Calculated properties

When a (11-20) slab of PtNi2Si6 [P-3m1] (3.9 Å thick layer) is calculated with r²SCAN, the density of states within about 0.2 eV of the Fermi level is 0.335 states/eV per atom.

We ran PBEsol+D3(BJ) on cubic Rb2SnI6 and found that its bulk modulus is 24 GPa.

When InGaAl2O6 [R3] is calculated with PBE (remark: doubtful), the hole mass (harmonic mean over directions) is 1.661 m_e.

We ran PBE+D3(BJ) on neutral antisite gallium on the arsenic sublattice in Ga3AlN3As [P3m1] (32-atom cell, chemical potentials of the pure elements) (remark: doubtful: it includes the strain energy of another functional's geometry) and found that its defect formation energy is -0.33 eV.

When HfZrSn2O8 [Pmm2] is calculated with PBEsol, the highest zone-centre vibration of the computed cell is 939.9 cm⁻¹ and the energy of mixing from HfSnO4 and ZrSnO4 in the Pmma structure is 0.032 meV/atom.

When a (010) slab of Cs3OCl [Pnma] (6.7 Å thick layer) is calculated with LDA, the ionization energy is 1.72 eV.

We ran PBE on a (110) slab of MnFePtCo [P4mm] (8.2 Å thick layer) and found that its mean distance to the nearest neighbour is 2.483 Å, its distance between the film's outermost nuclei is 6.469 Å and its shortest distance between two atoms is 2.303 Å.

When a 2D slab of BeCl2 [P-3m1] (4L) is calculated with PBE+D3(BJ), the electron affinity is 1.71 eV.

We ran PBE on a neutral Nb vacancy in NbSiC2 [P63mc] (32-atom cell) and found that its density of states within about 0.4 eV of the Fermi level is 0.280 states/eV per atom.

We ran r²SCAN on a neutral vacant arsenic site in Tl3AsSe3 [R3m] (28-atom simulation cell) and found that its mean outward shift of the defect site's first shell of neighbours is -0.722 Å and its largest shift of a host atom is 2.093 Å.

We ran r²SCAN on HfZrTi2Ge4Si4 [C222] and found that its mean distance from Hf to its 10 nearest neighbours is 2.797 Å.

We ran MACE-MPA-0 (machine-learned potential) on beta-Ga2O3 [C2/m] and found that its volume is 10.9 Å³/atom. Measurements on Ga2O3 (C2/m) find a volume of 10.44 Å³/atom (273 K, diffraction).

We ran r2SCAN+SOC on a neutral vacant tungsten site (site 1 of 2) in VW2N3 [Amm2] (30-atom simulation cell) and found that its density of states within about 0.4 eV of the Fermi level is 0.306 states/eV per atom.

When SnMoSe4 [P21/m] is calculated with r2SCAN+rVV10, the density of states within about 0.4 eV of the Fermi level is 0.277 states/eV per atom.

We ran PBEsol on ScCu3In2O6 [C2/m] and found that its shear modulus (Hill average) is 37.15 GPa and its Young's modulus (Hill average) is 102.2 GPa.

When a (100) slab of IrPd2NiGe2 [P4/nmm] (7.4 Å thick layer) is calculated with r²SCAN, the density of states within about 0.2 eV of the Fermi level is 0.480 states/eV per atom.

When a (100) slab of HfZrO4 [P21] (5.0 Å thick layer) is calculated with PBE (remark: doubtful: it includes the strain energy of another functional's geometry), the surface energy is 1.59 J/m2.

We ran revPBE on a (110) slab of FeCo4 [I4/mmm] (3.5 Å thick layer) (remark: doubtful: it includes the strain energy of another functional's geometry) and found that its surface energy is 2.52 J/m2.

We ran r²SCAN on the (10-11) surface of Sn4As3 [R-3m] (10.7 Å film) (remark: doubtful: it includes the strain energy of another functional's geometry) and found that its surface energy is 0.50 J/m2.

We ran r2SCAN+rVV10 on a 2D slab of PbSnO2 [P4/nmm] (4L) and found that its ionization energy is 3.42 eV.

When a (010) slab of FeNiB2 [Pmn21] (10.2 Å thick layer) is calculated with r²SCAN, the work function is 4.40 eV.

When a neutral vacant sodium site (site 2 of 2) in Na3LiAl4O8 [C2] (32-atom cell, chemical potentials of the pure elements) is calculated with r²SCAN, the defect formation energy is 4.65 eV.

We ran rev-vdW-DF2 on InGa3Te2SeS [Cm] (remark: doubtful: the gap is so narrow that the bands may be inverted) and found that its mean electron mass is 0.19 m_e.

When a neutral Sc vacancy (site 1 of 2) in YSc4N5 [C2/m] (30-atom cell) is calculated with LDA (remark: doubtful), the net spin moment of the cell is 0.959 μB.

We ran PBE on the (100) surface of TiGeO4 [Pmn21] (8.7 Å film) and found that its ionization energy is 6.44 eV.

When a (11-20) slab of Ag2F [P-3m1] (4.3 Å thick layer) is calculated with PBE+D4, the surface energy is 0.99 J/m2.

We ran PBEsol on a neutral vacant aluminum site (4-fold site) in PtCuAl4 [R-3m] (24-atom simulation cell) and found that its density of states within about 0.4 eV of the Fermi level is 0.332 states/eV per atom.

We ran MACE-MPA-0 (machine-learned potential) on neutral interstitial silicon in GeSi11 [Cm] (36-atom cell, Si-rich growth conditions) and found that its defect formation energy is 2.49 eV.

When a (11-20) slab of Sn2GeSeTe2 [P3m1] (8.5 Å thick layer) is calculated with PBEsol, the ionization energy is 4.61 eV.

We ran PBE on the (11-20) surface of MgGeN2 [P3m1] (8.0 Å film) and found that its ionization energy is 4.99 eV.

When a (11-20) slab of Zn5SeTe4 [R3m] (6.4 Å thick layer) is calculated with PBEsol, the ionization energy is 5.29 eV.

When neutral interstitial iron in CdI2-type FeI2 (24-atom simulation cell) is calculated with r2SCAN+rVV10, the largest spin moment on one atom is 3.481 μB.